DFT results

Al3 Ca3 Ni1 Si2 (P-62m)
functional: DFT-r2SCAN
formation energy: -0.48 eV/atom

MgTe (F-43m), +1.6% biaxial strain in the (001) plane, other dimensions held
functional: DSH
calculated band gap: 3.55 eV
measured: unstrained MgTe (F-43m): band gap 3.67 eV (2 K)

In2 Lu1 Zr3 (P-3m1)
functional: DFT-PBEsol
elastic constant C33: 170.9 GPa
elastic constant C44: 43.24 GPa
Poisson's ratio (Hill average): 0.290
longitudinal speed of sound in a polycrystal: 4.302 km/s
transverse speed of sound in a polycrystal: 2.338 km/s
elastic Debye temperature: 275.6 K

C3 Ta3 Ti1 W2 (P3m1)
functional: r2SCAN+rVV10
formation energy: -0.50 eV/atom

Si7 Sn1 (Pmm2)
functional: DFT-r2SCAN
calculated band gap: 0.46 eV

Rh2O3(II)-type gallium sesquioxide, +2% [001] uniaxial strain
functional: GW (G₀W₀@r2SCAN)
calculated smallest direct gap: 4.633 eV
measured: unstrained Ga2O3 (β, C2/m): smallest direct gap 4.9 eV (ARPES)

Ba2 H2 Se1 (I4/mmm)
functional: DFT-PBEsol
elastic constant C13: 22.39 GPa
elastic constant C33: 61.41 GPa
elastic constant C44: 15.00 GPa
Poisson's ratio (Hill average): 0.289
longitudinal speed of sound in a polycrystal: 3.500 km/s
transverse speed of sound in a polycrystal: 1.908 km/s

Ge1 Si1 Zr4 (I422)
functional: rev-vdW-DF2
formation energy: -0.75 eV/atom

RbKO2 (C2/c), +2.25% uniaxial strain along [001]
functional: B1WC
calculated band gap: 3.59 eV

Li2AgAuZrS4 (I222)
functional: DFT (LDA)
formation energy: -1.01 eV/atom

Ca1 La2 Zn1 (P4/mmm), under biaxial strain of -1.6% in the (100) plane
functional: DFT-HSE06
remark: doubtful
mean Fermi velocity: 3.302 10⁵ m/s

Cr1 Ni2 (P6_3/mmc)
functional: DFT-PBEsol
remark: without LO-TO splitting
highest zone-center phonon: 317 cm-1

C1 O1 Ti8 (Fm-3m)
functional: LDA+U
calculated band gap: 0.00 eV

Lu1 Rb2 S4 Sc1 (P-3m1)
functional: DFT-PBEsol
formation energy: -1.83 eV/atom

Pb1 Se4 Sn2 Zn1 (Cm)
functional: DFT-PBEsol
formation energy: -0.46 eV/atom

C4 Ge7 Sn1 (P3m1), -0.5% [11-20] uniaxial strain
functional: DFT-HSE06
density of states within about 0.4 eV of the Fermi level: 0.114 states/eV per atom
energy relative to the unstrained cell: 0.230 meV/atom
uniaxial stress, positive in tension: -0.951 GPa

Mo1 S4 Zr1 (Pm), under biaxial strain of +1.5% in the (001) plane
functional: rVV10
volume: 20.7 Å³/atom

Al4 Ge2 La1 Ni1 (R-3m), under biaxial strain of +2% in the (0001) plane
functional: DFT-HSE06
density of states within about 0.2 eV of the Fermi level: 0.185 states/eV per atom
energy relative to the unstrained cell: 9.357 meV/atom
mean in-plane stress, positive in tension: 3.700 GPa

Al1 In1 Sr1 Te4 (P4/nbm), cell parameters taken from BaInAlTe4
functional: DFT-HSE06
calculated smallest direct gap: 1.713 eV

monoclinic HfO2 (P21/c), +3% shear strain between [100] and [010]
functional: DFT-PBEsol
lowest optical phonon at the zone centre (negative if imaginary): 112.2 cm⁻¹
mean electronic relative permittivity: 4.951
long-wavelength refractive index (mean over directions): 2.225
measured: HfO2 (monoclinic, P21/c): refractive index 1.88 (film, at 630 nm, sputtered 120 min, 410 nm thick, spectrophotometry); unstrained HfO2 (phase not stated): electronic permittivity 4 (refractive index squared)

Cu2CdSnS2Se2 (Fmm2)
functional: DFT-PBEsol
lowest optical phonon at the zone centre (negative if imaginary): 49.61 cm⁻¹
mean lattice thermal conductivity at 300 K: 5.391 W/(m K)
mean lattice thermal conductivity at 300 K with a single isotope of each element: 5.456 W/(m K)

Ba2 Cl2 Mg1 Se2 (I4/mmm), cell parameters taken from Ba2MgS2Cl2
functional: DD-RSH-CAM
calculated smallest direct gap: 4.165 eV

GeSe2 (I-42d), -3% biaxial strain in the (110) plane
functional: DFT-HSE06
calculated smallest direct gap: 2.821 eV
measured: unstrained GeSe2 (P21/c): band gap 2.5 eV (crystalline)

Hf1 Y3 Zn4 (P4/mmm)
functional: DFT-PBEsol
remark: without LO-TO splitting
highest zone-center phonon: 159 cm-1